- type-B CoSi₂/Si interface with 1/3 ML B in plane 0 and a doping concentration of 2 × 10²⁰ cm⁻³: PBEsol interface lineup with HSE06 bulk band edges including spin-orbit coupling ΦBn 0.768 eV
- Ba2CaF6 in P-3: r2SCAN+rVV10 mass per unit volume 4.91 g/cm3, cohesive energy of the solid 5.55 eV/atom
- (121)-oriented Pd₄Sn surface in I4/m: PET-MAD, on a structure that it relaxed and DFT didn't E_ads(O) (MLIP relaxation and energy) 1.38 eV, OH adsorption energy from relaxation with a machine-learned potential 0.33 eV, ΔE_ads(O) − ΔE_ads(OH) (MLIP energies, MLIP-relaxed geometry) 1.05 eV
- (Ta, O) co-doped MoS₂–5% WS₂ (10^20.6 cm⁻³ Ta, 10^16.3 cm⁻³ O) annealed at 675 °C after growth at 1100 °C in 10^−4 bar of hydrogen at anion share 0: our DFT code (r2SCAN) (remark: hydrogen from H2 or its compound with the anion, whichever gives it the lower chemical potential) log10 of the p-type carrier density in 1/cm³ 20.60, decimal logarithm of the solubility in atoms per cubic centimetre 20.87, supersaturation Δμ -0.204 eV
- WSe₂:Ta ([Ta] = 10^20.55 cm⁻³, growth temperature 1100 °C, anion share 0.7): VASP (PBEsol with hybrid band edges) (remark: an upper limit) log10 of the compensating charge concentration in cm⁻³ 12
- RbBF₄ (rubidium tetrafluoroborate) in Pnma: r2SCAN formation energy from the elements -3.3 eV/atom; vs observed: formation enthalpy = -1880 kJ/mol (298.15 K, National Bureau of Standards critical evaluation of thermochemical measurements)
- MgRhSb in Pnma: r2SCAN formation energy from the elements -0.5 eV/atom
- Hf₂Sb₃Te in P4/nmm: r2SCAN+rVV10 mass per unit volume 9.68 g/cm3, formation energy ΔEcp relative to the most competing phases 129 meV atom⁻¹, cohesive energy of the solid 4.54 eV/atom, Fermi-level density of states 0.25 per eV per atom
- RbTl2F3 in C2/c, (13-1) surface: r2SCAN+rVV10 (remark: perhaps lowered by a distortion) surface formation energy 0.2 J/m2
- Cd₂EuP₂ in P3̄m1: r2SCAN formation energy from the elements -0.8 eV/atom
- (010)-oriented LaPd surface in Cmcm: RPBE Ea(N₂(g) dissociative adsorption, RPBE) 0.67 eV, activation barrier Ea for N₂(ads) dissociation calculated with the RPBE functional 0.91 eV, RPBE transition-state energy for N₂ dissociation 0.67 eV, ΔE_ads of undissociated N₂ at the RPBE level -0.24 eV, dissociative chemisorption energy of N₂ with fragments on neighbouring sites at the RPBE level -0.64 eV
- CHFClI: our DFT code (rVV10) lattice energy 64.1 kJ mol⁻¹, molar volume 61.0 cm³/mol, volumetric mass density 3.18 g/cm3
- Ni₂Sb₂Sm in P4/nmm: r2SCAN mass per unit volume 8.71 g/cm3, formation energy ΔEcp relative to the most competing phases 28 meV atom⁻¹, Fermi-level density of states 0.39 per eV per atom
- PdTh2N2 in I4/mmm: r2SCAN net spin moment 0.0 Bohr magnetons per atom
- FeP₄Si₄ in P1: r2SCAN+rVV10 computed electronic band gap 1.3 eV; vs observed: band gap = 1.18 eV (powder, diffuse reflectance)
- ThNBr (thorium nitride bromide) in P4/nmm, (001) face: r2SCAN+rVV10 semilocal ionization energy 6.08 eV, semi-local DFT electron affinity (EA) 3.32 eV
- GaSb, doped with 10^20.7 cm⁻³ Zn and 10^19.7 cm⁻³ Te, grown at 700 °C with anion share 0.78: HSE (33% exact exchange) defect energies in mass action log10 of the p-type carrier density in 1/cm³ 20.58, decimal logarithm of the solubility in atoms per cubic centimetre 20.62
- Al₃Mo₁₂Si in Pmmm: r2SCAN mean atomic volume 15 Å³/atom
- Cs₄F₁₀O₂Sn₂ in C2/m: r2SCAN+rVV10 mean atomic volume 22 Å³/atom
- BiSCl (bismuth sulfide chloride) in P2₁/m: DD-RSH-CAM with spin-orbit coupling computed electronic band gap 2.1 eV; vs observed: BiSCl (Pnma): band gap = 1.9 eV (powder)
- CoGe₃Lu in Cmmm: r2SCAN mean atomic volume 17 Å³/atom
- (001)-oriented CNd₂Ru₂Sn surface in Immm: RPBE activation barrier Ea for N₂(ads) dissociation calculated with the RPBE functional 1.65 eV, Ea(N₂(g) dissociative adsorption, RPBE) 1.17 eV, dissociative chemisorption energy of N₂ with fragments on neighbouring sites at the RPBE level 0.92 eV, RPBE transition-state energy for N₂ dissociation 1.17 eV, ΔE_ads of undissociated N₂ at the RPBE level -0.48 eV
- GaAs–AlAs alloy (40% AlAs) doped with Be to 10^17.6 cm⁻³ and grown at 900 °C at anion share 0.5: VASP (PBEsol with hybrid band edges) log10 of the p-type carrier density in 1/cm³ 17.52, supersaturation Δμ -0.953 eV
- Si: silicon with 1 C and 2 In added, and 2 Si removed, structure 34afb0: our DFT code (PBEsol) energy referenced to the starting point -1.80 eV